DFT-r2SCAN run on silver metaborate (Cc, No. 9) finished: ΔE_f = -1.62 eV per atom
the RPA on formation and cohesion (on r2SCAN's orbitals) run on Sr₂CuGaO₃S (P4/nmm, No. 129) finished: cohesive energy in the random-phase approximation = 4.65 eV per atom, formation energy from exact exchange plus RPA correlation (EXX+RPA) = -2.26 eV per atom
DFT-r2SCAN run on CaCuO₂ (P4/mmm, No. 123) finished: maximum local moment m_max = 0.47 μ_B, J_s = 0.00 T, E(lowest non-FM order) − E(FM) = -40 meV per magnetic atom [measured: ordered moment 0.51 μB (for Cu)]
DFT-r2SCAN run on FeV2S4 (C2/m) finished: V/N = 16.6 Å^3/atom
DFT-r2SCAN run on Zr₃Ge₂ (P4/mbm, No. 127) finished: calculated band gap = 0.00 eV
DFT-r2SCAN run on Li₂HgGeSe₄ (I4̄2m, No. 121), (103) slab finished: surface energy σ = 0.41 J/m^2
DFT-r2SCAN run on HfMnSb₂ (P3̄m1, No. 164) finished: tensile strain at maximum stress = 26 %, ideal strength under tension parallel to c = 13.52 GPa
r2SCAN+DMFT at 600 K with a fixed double counting, paramagnetic run on Y4Ni2Zn3 (P2/m) finished: E_g (DMFT, paramagnetic) = 0.0 eV, effective mass enhancement from dynamical mean-field theory = 1.03, Sommerfeld constant per formula unit calculated within DMFT = 12.6 mJ/(mol K²), maximum instantaneous local moment along a single axis (DMFT) = 0.96 μ_B, maximum single-axis long-lived local moment of the paramagnetic phase from DMFT = 0.02 μ_B
DFT-r2SCAN run on CuBC4N4 (P-43m), (110) surface finished: ionization potential = 7.28 eV
DFT-r2SCAN run on SrZn₂As₂ (P3̄m1, No. 164) finished: V/N = 22.4 Å^3/atom
DFT-HSE06 run on Cu₂HgSnTe₂S₂ (C2, No. 5) finished: calculated band gap = 0.55 eV
G0W0 from r2SCAN run on spinel cobalt gallate, start: r²SCAN finished: r2SCAN+G0W0 band gap = 3.06 eV, minimum spin-conserving direct band gap (r2SCAN+G0W0) = 3.27 eV, spin splitting of the conduction band edge (r2SCAN+G0W0) = 0.00 eV, energy separation between the spin-up and spin-down valence band maxima in single-shot GW starting from r2SCAN = 0.00 eV [measured: optical gap 3.55 eV (spinel, single crystal, ellipsometry)]
r2SCAN+U run on molybdenum dioxide (Pnma, No. 62) finished: magnetic moment per atom = 0.67 μB/atom
DFT-r2SCAN run on Cs₂Li₂GeO₄ (Ibam, No. 72) finished: density = 4.77 g/cm3, cohesive energy (E_coh) = 4.12 eV per atom
DFT-HSE06 run on CuCrS2 (R3m) finished: calculated min. direct gap = 2.21 eV [measured: CuCrS2 (R3m): smallest direct gap 1.21 eV (nanostructure, UV-vis-NIR absorption)]
r2SCAN+rVV10 run on Cs2TeS4 (C2/m) finished: density = 3.86 g/cm3, formation energy ΔE_cp relative to the most competing phases = 3 meV/atom, cohesive energy (E_coh) = 3.13 eV per atom